tetragonal ClO₂PbY in I4mm, no. 107; HSE06; calculated band-gap energy: 4.28 eV
NiAs-type CuSn in P6₃/mmc, no. 194, biaxially strained by +2% in the (0001) plane, cell otherwise fixed; HISS; calculated band-gap energy: 0.00 eV
rhombohedral H₆K₂O₆Pb in R3̄, no. 148; HSE06; calculated band-gap energy: 3.79 eV
orthorhombic AsNi₂SiY in Fmm2, no. 42; PBEsol; calculated band-gap energy: 0.00 eV
tetragonal Cr₂Ta in I4₁/amd, no. 141; r²SCAN+rVV10; calculated band-gap energy: 0.00 eV
GaTaO4 in Cmmm, +3% uniaxial strain along [010]; HSE06; calculated band-gap energy: 3.71 eV [measured: unstrained GaTaO4 (P2/c): band gap 4.61 eV (powder, diffuse reflectance)]
orthorhombic Bi₂O₆W in Aea2, no. 41, pressurized to 8 GPa; DD-PBE0+SOC; calculated band-gap energy: 2.89 eV
orthorhombic Al₂GaN₄Sc in Pmm2, no. 25, under biaxial strain of +4.5% in the (001) plane; DSH; calculated band-gap energy: 4.30 eV
monoclinic AlAs₃Ga₂InSb in Cm, no. 8; HSEsol+SOC; calculated band-gap energy: 0.90 eV
cubic AgBr₆Cs₂Sc in Fm3̄m, no. 225; GW (G0W0@r²SCAN); calculated band-gap energy: 5.24 eV
cubic antiperovskite Ca₃GeO in Pm3̄m, no. 221; B3PW91; calculated band-gap energy: 0.86 eV [measured: Ca3GeO (Imma): optical gap 0.8 eV (from a Tauc plot for a direct gap, at room temperature, by diffuse reflectance, on a pressed powder)]
beta-MnNi, uniaxial [111] strain of +3%; HSE06; calculated band-gap energy: 0.00 eV [measured: unstrained MnNi (L1_0, P4/mmm): band gap 0 eV (a metal, no gap)]